r2SCAN meta-GGA gives Cd4S2SeTe in Pmmm (remark: doubtful) a density of electronic states g(E) within roughly 0.2 eV on either side of the Fermi level of 0.084 states/eV per atom.
DFT (PBE) predicts that Li4Au3Cu3Ge2 in #8 (+1.2% biaxial strain in the (010) plane) has a maximum distance from Ge to its first-shell neighbors of 2.636 Å and a strain perpendicular to the (010) plane of -0.907 %.
DFT-LDA gives Zn5Se4Te in #119 a formation energy from the elements of -0.49 eV atom⁻¹.
DFT (PBEsol) predicts that InGaP2 in #31 (-1% uniaxial strain along [100]) has a directional harmonic mean hole mass ⟨1/m_h*⟩⁻¹ of 0.175 mₑ, an E(ε) − E(0) of 0.811 meV/atom and a σ_uniaxial (tensile > 0) of -1.093 GPa.
DFT (PBEsol) predicts that TaNbAs2 in #166 has a formation energy from the elements of -0.16 eV atom⁻¹.
MS2 predicts that thallium lead triiodide (TlPbI3) in #221 (at 4 GPa) has a cell volume per atom of 41.4 A^3/atom. In experiments on TlPbI3 (Cmcm) at ambient pressure, the volume is 40.81 Å³/atom (diffraction).
DFT-LDA gives a 2D sheet of PbZrBr6 (+3% biaxial strain in its plane) an E(ε) − E(0) of 4.557 meV/atom and an avg. in-plane σ_2D (tension > 0) of 0.445 N/m.
DFT (PBEsol) predicts that NiAs-type magnesium telluride has a cell volume per atom of 25.8 A^3/atom. In experiments on MgTe (P63mc), the volume is 32.42 Å³/atom (diffraction).
DFT-LDA predicts that tantalum(V) oxide (Ta2O5) in #139 has a formation energy from the elements of -2.97 eV atom⁻¹. In experiments on Ta2O5 (phase not stated), the formation enthalpy is -2099.6 kJ/mol.
r2SCAN meta-GGA gives 2H-CuGaO2 in P63/mmc a theoretical lowest direct band-gap energy E_dir of 2.175 eV. When CuGaO2 (Pna21) is measured, the optical gap is 1.47 eV (at an unstated temperature, by diffuse reflectance, on a powder).
r2SCAN meta-GGA predicts that HgZnTe2 in #186 has a formation energy from the elements of -0.36 eV atom⁻¹.
r2SCAN+rVV10 predicts that TaNb2N3 in #38 (remark: doubtful: it includes the strain energy of another functional's geometry) has a formation energy from the elements of -1.45 eV atom⁻¹.
r2SCAN meta-GGA gives lithium indate (LiInO2) in #194 a ρ_calc of 4.719 g/cm^3, a nearest-neighbor distance averaged over all atoms of 1.880 Å, a unit-cell parameter a of 3.293 Å, a cell parameter along the c axis of 11.53 Å and a minimum nearest-neighbour distance for In of 2.201 Å.
PET-OMat-S (machine-learned potential) gives GdPtHgMg in F-43m a Voigt–Reuss–Hill shear modulus of 4.36 GPa, a polycrystalline Young's modulus (Hill) of 12.83 GPa, an elastic stiffness constant C11 of 96.20 GPa, an elastic stiffness constant C12 of 65.55 GPa, an elastic stiffness constant C44 of 1.18 GPa and a Voigt-Reuss-Hill Poisson ratio ν_VRH of 0.472.
PBE+D3(BJ) predicts that TiSnNbS6 in Cm (on the lattice of TiSnNbSe6) has a nearest-neighbor distance averaged over all atoms of 2.475 Å and an average S-site bond length (3 nearest neighbors) of 2.536 Å.
r2SCAN meta-GGA predicts that θ-triiron carbide has a formation energy from the elements of 0.13 eV atom⁻¹. Experimentally, Fe3C (Pnma) has a formation enthalpy of 0.06483 eV/atom (298 K).
DFT-LDA gives V2Hf2S7Se in #156 a theoretical VBM–CBM gap of 0.00 eV.
r2SCAN meta-GGA predicts that LiAgCrF6 in #163 has a highest spin moment of any atom of 2.730 Bohr magnetons.
MS2 predicts that TiNbN2 in P-6m2 (on the lattice of TiMoN2) has a density of electronic states g(E) within roughly 0.2 eV on either side of the Fermi level of 0.569 states/eV per atom and an avg. Fermi velocity v_F of 2.606 10⁵ m/s.
SevenNet-l3i5 (machine-learned potential) predicts that Ti4Cr2AlSn in #166 has a lowest optical phonon frequency at Γ (imaginary shown as negative) of 67.41 cm^-1.
rSCAN gives BST 50/50 (BaSrTi2O6) in #123 a theoretical lowest direct band-gap energy E_dir of 2.430 eV. Experimentally, BaSrTi2O6 (alloy, Pm-3m) has a smallest direct gap of 3.96 eV (film, optical transmittance).
MACE-MPA-0 (machine-learned potential) predicts that In2BP3 in P3m1 (remark: without LO-TO splitting) has a highest-frequency Γ mode without LO–TO splitting of 601 cm^-1.
revTPSS gives PbSnSTe in C2/m (-1% uniaxial strain along [010]) (remark: doubtful: the gap is so narrow that the bands may be crossed or inverted) a theoretical VBM–CBM gap of 0.07 eV.
DFT-LDA gives Ti3VO8 in #12 a magnetization M of 0.08 μB per atom.
PBE+SOC predicts that a 2D sheet of WSSe (+2% biaxial strain in its plane) has an E(ε) − E(0) of 11.36 meV/atom and an avg. in-plane σ_2D (tension > 0) of 2.924 N/m.
EAM (force field) gives Zr6Co7Al16 in Fm-3m (+1% uniaxial strain along [001], other dimensions held) an E(ε) − E(0) of 0.557 meV/atom and a σ_uniaxial (tensile > 0) of 1.081 GPa.
SevenNet-l3i5 (machine-learned potential) gives GaSi2VO8 in #119 a lowest optical phonon frequency at Γ (imaginary shown as negative) of 70.24 cm^-1.
DFT (PBEsol) predicts that Mg3Zn5O8 in #8 has a minimum first-shell distance around Zn of 1.964 Å and a maximum distance from Zn to its first-shell neighbors of 1.994 Å.
HSE06@PBE predicts that Cd2SSe in #160 (+5.4% shear strain between [11-20] and [0001]) has a theoretical lowest direct band-gap energy E_dir of 1.352 eV.
HSE06 hybrid DFT predicts that lead dibromide (PbBr2) in #64 (-0.5% biaxial strain in the (001) plane) has a theoretical lowest direct band-gap energy E_dir of 3.297 eV. In experiments on unstrained PbBr2 (Pnma), the band gap is 4.1 eV (8 K, two-photon excitation spectroscopy).
MACE-MPA-0 (machine-learned potential) predicts that Ta2TiC2Si in #107 has a cell volume per atom of 13.5 A^3/atom.
DFT (PBEsol) gives NiAs-type niobium(II) sulfide a density of electronic states g(E) within roughly 0.2 eV on either side of the Fermi level of 1.315 states/eV per atom and an avg. Fermi velocity v_F of 2.889 10⁵ m/s.